First-principles data

K2Li2ThO4 (space group C2/m) by DFT-HSE06 => calculated minimum direct band gap 5.26 eV, calculated Eg^SOC 4.84 eV, calculated direct band gap with SOC 5.15 eV
tetragonal Cd5Au3 (space group I4/mcm, No. 140) by DFT-r2SCAN => imaginary dielectric function ε2 (interband only) at 3 eV 6.3, imaginary dielectric function ε2 (interband only) at 5 eV 2.4
TlGe3TaO9 (space group P-6c2) by r2SCAN shifted to the HSE06 gap => direct optical absorption onset E_onset at 1 μm⁻¹ 5.55 eV, calculated absorption onset relative to the band gap 0.21 eV, direct optical absorption onset E_onset at 10 μm⁻¹ 5.72 eV, absorption coefficient at 589 nm from direct transitions 0.00 per μm, theoretical maximum power conversion efficiency of a 0.5 μm thick solar cell from direct absorption 0.0 %
monoclinic Bi2SeO10Te2 (space group C2/c, No. 15) by DFT-r2SCAN => E(VB) − E(VB−1) 0.00 eV
tetragonal Mn3Nb3C (space group I41md, No. 109) by DFT-r2SCAN => electron occupation of the 4d subshell per niobium atom 4.2, Nb 4d-band center vs. EF (occupied states) -2.37 eV, electron occupation of the 3d subshell per manganese atom 5.6, Mn 3d-band center vs. EF (occupied states) -2.78 eV, electron occupation of the 2p subshell per carbon atom 3.2, C 2p-band center vs. EF (occupied states) -4.03 eV
Li2SrYF8 (space group I-4) by DFT-r2SCAN => magnetic moment per atom 0.08 Bohr magnetons per atom
monoclinic Zr2Sc (space group C2/m, No. 12) by DFT-r2SCAN => Re(ε) at 633 nm 0.52, dielectric loss factor ε″ at 633 nm wavelength 28
orthorhombic Al2Rb2P2S9 (space group Pmn21, No. 31) by DFT-HSE06 => calculated minimum direct band gap 3.69 eV, calculated Eg^SOC 3.69 eV
tetragonal PtMg2Si2 (space group P4/mbm, No. 127) by DFT-r2SCAN => unscreened Drude plasma energy 4.04 eV, minimum principal-axis bare plasma energy ħω_p,min 2.85 eV, lowest plasmon excitation energy 15.91 eV, solar absorptance of an opaque sample 47 %, daylight transmittance of a 10 nm film 30 %, energy width ΔE of the hyperbolic window 0.64 eV
monoclinic RbCuSe2O8 (space group C2/m, No. 12) by r2SCAN shifted to the HSE06 gap => calculated absorption onset relative to the band gap 0.26 eV, direct optical absorption onset E_onset at 10 μm⁻¹ 2.48 eV, absorption coefficient at 589 nm from direct transitions 0.00 per μm, theoretical maximum power conversion efficiency of a 0.5 μm thick solar cell from direct absorption 13.9 %
Ca3Cu2Sn3 (space group Cmcm) by DFT-r2SCAN => NN Cu–Sn separation 2.63 Å, NN Ca–Sn separation 3.19 Å, NN Ca–Cu separation 3.21 Å
cubic Cu6Ag4F19 (space group I23, No. 197) by DFT-r2SCAN => calculated Eg 0.19 eV
tetragonal PaSrNa2S4 (space group I-4m2, No. 119) by r2SCAN+rVV10 => magnetic moment per atom 0.00 Bohr magnetons per atom
monoclinic RhGdCl6 (space group C2, No. 5) by r2SCAN+rVV10 => magnetic moment per atom 0.88 Bohr magnetons per atom
monoclinic RbAlS2O8 (space group C2/m, No. 12) by DFT-r2SCAN => size of the Al NMR quadrupolar coupling CQ 1.62 MHz, maximum aluminum nuclear quadrupole resonance (NQR) frequency 0.479 MHz, S-site Vzz -3.07 ×10²¹ V/m², S quadrupolar asymmetry parameter ηQ 0.28, size of the S NMR quadrupolar coupling CQ 5.15 MHz, maximum sulfur nuclear quadrupole resonance (NQR) frequency 2.61 MHz
monoclinic In4ZnLa (space group P21/m, No. 11) by DFT-r2SCAN => C46 -0.4 GPa
monoclinic Ag5PTe6 (space group C2/m, No. 12) by r2SCAN+rVV10 => lightness in the CIE L*a*b* color space 80, a* (CIELAB colour) 1, b* coordinate in CIELAB colour space -1, CIELAB chroma 1
tetragonal Tl3Tb5 (space group I4/mcm, No. 140) by DFT-r2SCAN => mean atomic volume 29.1 A^3/atom [measured: Tl3Tb5 (P63/mcm): volume = 28.78 Å³/atom (diffraction)]
Ca3Ni4Si2 (space group C2/m) by DFT-r2SCAN => DOS(EF) 0.47 per eV per atom
monoclinic ScBiNa2O4 (space group P2/m, No. 10) by DFT-r2SCAN => electron effective mass for density of states calculations 3.1 mₑ, Nc at room temperature 1.4e+20 per cm³, energy distance from the lowest conduction band to the next 0.75 eV, hole effective mass 1.0 mₑ, density-of-states mass md* for holes 2.6 mₑ, effective density of states at the valence band edge at room temperature 1e+20 per cm³
tetragonal Hg2SrF8 (space group I422, No. 97) by DFT-r2SCAN => NN Hg–F separation 2.06 Å, NN Sr–F separation 2.50 Å
orthorhombic Zn5Ag4Ca2 (space group Fmmm, No. 69) by DFT-r2SCAN => Re(ε) at 633 nm -12, dielectric loss factor ε″ at 633 nm wavelength 14
tetragonal Zr4Hf4Sc (space group I4/mmm, No. 139) by DFT-r2SCAN => wavelength of the dip in R(λ) 410 nm, dip reflectivity R_dip 46 %
tetragonal InRh4Mg5 (space group P4/mmm, No. 123) by DFT-r2SCAN => C11 166 GPa, C12 73.1 GPa, C13 68.3 GPa, C33 109 GPa, C44 63.4 GPa, C66 71.7 GPa